DFT results

Lu2CoAl8 (P4/mmm), at 3 GPa by DFT-PBEsol => volume per atom 16.5 Å3/atom
IrNi7Si8 (Cm), at 6 GPa by DFT-PBE => density of states within about 0.4 eV of the Fermi energy 0.256 states/eV per atom
AgTlSe2 (R3m) by PET-OMat-S (machine-learned potential) => volume per atom 30.4 Å3/atom; vs experimental value: AgTlSe2 (P-31m): volume 28.01 Å³/atom (diffraction)
ordered Sn0.5Ge0.5P (I-42d) by DFT-PBE => density of states within about 0.2 eV of the Fermi energy 0.268 states/eV per atom